Within GGA-PBEsol, Ti2N2O (space group I4/mmm, tetragonal) (constrained to the Zr2N2O lattice) is found to have a lowest optical phonon at the zone centre (negative if imaginary) of -191.2 cm⁻¹.
Within HISS, Al2Co (space group P-62m, hexagonal) is found to have a volume of 12 Å³ per atom.
PbSrSe2 (space group R-3m, rhombohedral) was studied in r²SCAN, where its volume equals 30 Å³ per atom.
NiRhCoAl (space group Pmmm, orthorhombic) was studied in GGA-PBEsol, where its magnetic moment equals 0.5 μB per atom.
CdZn2O3 (space group Imm2) was studied in GGA-PBEsol (remark: without LO-TO splitting), where its highest zone-center phonon equals 528 cm⁻¹.
Within HSE, GaFe2C (space group C2/m, monoclinic) (remark: not the ground state) is found to have a volume of 11 Å³ per atom.
Na2ScF5 (space group Immm) (at 6 GPa) was studied in r²SCAN, where its calculated smallest direct gap equals 7.131 eV.
Within r²SCAN+SOC, anosovite-type Ta3N5 is found to have a formation energy of -1.3 eV per atom. Measurements on it find a formation enthalpy of -849.8 kJ/mol (powder, high-temperature oxide melt drop solution calorimetry).
Within DFT-LDA, r-BN (space group R3m, rhombohedral) (at a pressure of 1.5 GPa) (remark: without LO-TO splitting) is found to have a highest zone-center phonon of 1424 cm⁻¹. In experiments on BN (rhombohedral, ABC stacking, R3m) at ambient pressure, the highest zone-centre phonon is 1366 cm⁻¹ (powder, Raman spectroscopy).
Within AM05, Ga2Mg2PN (space group Imma, orthorhombic) is found to have a volume of 16 Å³ per atom.
Within GGA-PBEsol, NiNbGe (space group P63mc, hexagonal) is found to have a lowest optical phonon at the zone centre (negative if imaginary) of 140.3 cm⁻¹, a resistivity from phonons at 300 K (in the basal plane) of 167.3 μΩ cm, a resistivity from phonons at 300 K (along c) of 24.27 μΩ cm, an electron-phonon coupling constant λ of 0.315 and an electrons' mean free path at 300 K of 4.147 nm.
Within HSE, ordered Mg0.25Cd0.5Zn0.25O (space group Pm, monoclinic) is found to have a mean distance from O to its 4 nearest neighbours of 2.089 Å.
ZnPt2Ba2 (space group R-3m, rhombohedral) was studied in GGA-PBEsol, where its elastic constant C11 equals 66.48 GPa, its elastic constant C12 equals 22.99 GPa, its elastic constant C13 equals 3.24 GPa, its elastic constant C33 equals 20.35 GPa and its elastic constant C44 equals -3.15 GPa.
Within HSE06+D3, Se (space group Cmcm, orthorhombic) is found to have a calculated band gap of 1.6 eV. When Se (hexagonal, P3121) is measured, the band gap is 1.74 eV (300 K).
Within HSE, CdZn3Se3Te (space group P3m1) (-0.75% uniaxial strain along [11-20]) is found to have a volume of 26 Å³ per atom.
Within GGA-PBEsol, ordered Ga2BiAs0.5Sb0.5 (space group P3m1, trigonal) is found to have a formation energy of 0.0 eV per atom.